Task: estimate the DFT (r2SCAN) result for hexagonal Ga$_{2}$V$_{3}$O$_{8}$ (P6$_{3}$mc).
Answer: volume 10.3 Å³ per atom

Task: estimate the DFT (r2SCAN) result for orthorhombic LiAuS (Fddd).
Answer: bulk modulus 43 GPa

Task: estimate the hybrid DFT (HSE06) result for cubic GeSi$_{7}$ (P$\bar{4}$3m).
Answer: calculated least direct gap 0.94 eV and calculated band gap with spin-orbit coupling 0.91 eV

Task: estimate the hybrid DFT (HSE06) result for tetragonal SrBe$_{2}$N$_{2}$ (I4/mcm).
Answer: calculated least direct gap 3.19 eV and calculated band gap with spin-orbit coupling 3.06 eV

Task: estimate the hybrid DFT (HSE06) result for triclinic Al$_{7}$CrW$_{12}$O$_{48}$ (P1).
Answer: calculated least direct gap 5.03 eV

Q: What does r2SCAN+rVV10 give for tetragonal RaNbO$_{2}$N (P4/mmm)?
A: The formation energy is -2.42 eV per atom.

Task: estimate the PBEsol ΔSCF, scaled to measurement result for monoclinic Gd$_{2}$Si$_{4}$CN$_{6}$ (P2$_{1}$/c).
Answer: estimated energy of Ce³⁺'s lowest 4f-5d absorption 2.62 eV

Q: What does hybrid DFT (HSE06) give for β-tantalum oxynitride (P2$_{1}$/c)?
A: The formation energy is -2.03 eV per atom.

Q: What does DFT (r2SCAN) give for orthorhombic Hf$_{2}$ZrNi$_{4}$Si$_{4}$ (Immm)?
A: The volume is 13.9 Å³ per atom.

Task: estimate the r2SCAN+rVV10 result for monoclinic Cd$_{2}$Zn$_{2}$Te$_{3}$Se (C2).
Answer: density 5.73 g/cm³, energy above competing phases 23 meV/atom and cohesive energy 2.61 eV/atom

Task: estimate the DFT (r2SCAN) result for the (112) tetragonal Tb$_{2}$TiAl$_{9}$ surface (P4/mmm).
Answer: surface energy 1.32 J/m²

Task: estimate the DFT (r2SCAN) result for tetragonal Mo$_{6}$AlGe (P$\bar{4}$m2).
Answer: formation energy -0.21 eV per atom

Q: What does r2SCAN+rVV10 give for the (01$\bar{2}$) triclinic Ag$_{4}$SnSe$_{5}$ surface (P$\bar{1}$)?
A: The work function is 5.49 eV.

Q: What does DFT (r2SCAN) give for tetragonal BaCo$_{2}$Ge$_{2}$ (I4/mmm)?
A: The largest atomic moment is 1.30 μB, the magnetisation is 0.00 T, the size of the spin polarisation at Fermi level is 0.00 % and the lead of parallel spins over the best other order is -26 meV per magnetic atom.

Q: What does derived from HSE06, and from the study of self-trapping (r2SCAN+rVV10, with the carrier's self-interaction removed) give for monoclinic Sb$_{4}$O$_{5}$Br$_{2}$ (P2$_{1}$/c)?
A: The calculated band gap less the depth of the self-trapped hole's level is 2.31 eV.

Task: estimate the DFT (r2SCAN) result for NiOsSb4 (P2/m) (remark: the magnetic order is undecided).
Answer: magnetic moment 0.00 μB per atom

Q: What does DFT (r2SCAN) give for Cu8Ga7SbO16 (P1)?
A: The shear modulus is 30 GPa and the Young's modulus is 81 GPa.

Task: estimate the DFT (r2SCAN) result for orthorhombic La$_{4}$Ga$_{6}$O$_{15}$ (Ima2).
Answer: volume 13.6 Å³ per atom
Measurements on it find a volume of 13.54 Å³/atom (293 K, diffraction).

Q: What does hybrid DFT (HSE06) give for orthorhombic CdC$_{2}$N$_{4}$H$_{8}$S$_{2}$Br$_{2}$ (Pnma)?
A: The calculated least direct gap is 4.34 eV.

Task: estimate the DFT (r2SCAN) result for the (111) orthorhombic La$_{6}$Sn$_{3}$O$_{2}$ surface (Cmmm).
Answer: surface energy 0.69 J/m²

Task: estimate the r2SCAN+rVV10 result for cubic Tb$_{3}$Se$_{4}$ (I$\bar{4}$3d).
Answer: volume 23.3 Å³ per atom
Experimentally, it has a volume of 23.60 Å³/atom (diffraction).

Task: estimate the hybrid DFT (HSE06) result for orthorhombic Mg$_{2}$InAsN$_{4}$ (Pmn2$_{1}$).
Answer: calculated band gap 3.03 eV

Q: What does DFT (r2SCAN) give for tetragonal Mn$_{2}$RuSi (I$\bar{4}$m2)?
A: The density is 7.68 g/cm³, the energy above competing phases is 22 meV/atom, the cohesive energy is 4.76 eV/atom and the states at Fermi level is 0.43 per eV per atom.

Task: estimate the MS2 result for tetragonal NbPd$_{4}$Pt$_{4}$ (I4/mmm).
Answer: formation energy -0.36 eV per atom